Calculated properties

Crystal & Symmetry & System & measured & Method & Remark & Result \\
\hline
half-Heusler YNiSb & - & +1.5% uniaxial strain parallel to [001] & - & PBEsol & without LO-TO splitting & ω_max(Γ) 202 cm⁻¹ \\
ordered HfSi0.75Ge0.25S & I-42m, #121 & - & - & PBEsol & - & density 8.471 g/cm³; mean nearest-neighbour distance 2.583 angstrom; a-axis lattice constant 4.981 angstrom; cell length c 15.79 angstrom; mean separation ⟨d⟩ between silicon and its 8 closest neighbors 2.632 angstrom; mean separation ⟨d⟩ between germanium and its 8 closest neighbors 2.638 angstrom \\
wurtzite zinc sulfide & - & - & volume 19.81 Å³/atom (diffraction) & PBEsol & - & volume 19.2 Å³ per atom \\
hcp ruthenium & - & at a pressure of 1.5 GPa & Ru (P63/mmc) at ambient pressure: volume 13.55 Å³/atom (diffraction) & EAM (force field) & - & volume 13.5 Å³ per atom \\
rocksalt titanium nitride & Fm-3m, #225 & +1.2% uniaxial strain parallel to [001] & unstrained TiN (Fm-3m): plasma energy 7 eV & PBE & - & mean density of states in a window of roughly ±0.2 eV centred on EF 0.432 states/eV per atom; average Fermi velocity 6.915 10⁵ m/s; Drude plasma energy ħω_p averaged over directions 7.615 eV; bare in-plane plasma frequency ωp,ab 7.652 eV; unscreened plasma frequency along c 7.540 eV; (ρλ)_avg over directions 6.053 10⁻¹⁶ Ω m² \\
ordered Ga0.5Al0.5N & R3m, #160 & - & - & rev-vdW-DF2 & - & me* 0.22 m_0 \\
Cu2InScO4 & R-3m & - & - & PBEsol & - & elastic constant C33 365.1 GPa; elastic constant C44 18.50 GPa; Poisson's ratio from the Hill-averaged bulk and shear moduli 0.366; polycrystalline longitudinal elastic wave velocity vl 5.957 km/s; transverse acoustic velocity vT in polycrystalline form 2.737 km/s; Debye temperature (elastic) 389.2 K \\
ordered Mg0.5Zn0.5Se & P3m1, #156 & - & - & SevenNet-l3i5 (machine-learned potential) & - & elastic constant C44 14.46 GPa; Poisson's ratio from the Hill-averaged bulk and shear moduli 0.342; polycrystalline longitudinal elastic wave velocity vl 4.194 km/s; transverse acoustic velocity vT in polycrystalline form 2.055 km/s; Debye temperature (elastic) 233.6 K \\
TiTaRe2 & P4mm, #99 & - & - & PBE & - & mean density of states in a window of roughly ±0.2 eV centred on EF 0.511 states/eV per atom; average Fermi velocity 5.308 10⁵ m/s \\
TiWCN & P4/mmm, #123 & - & - & PBE & - & volume 10.1 Å³ per atom \\
Heusler HfNi2Ga & - & - & volume 13.81 Å³/atom (diffraction) & r2SCAN & - & volume 13.6 Å³ per atom \\
gold(I) sulfide & Pn-3m, #224 & at a pressure of 4 GPa & - & GW (G₀W₀@LDA) & - & calculated E_gap 2.51 eV \\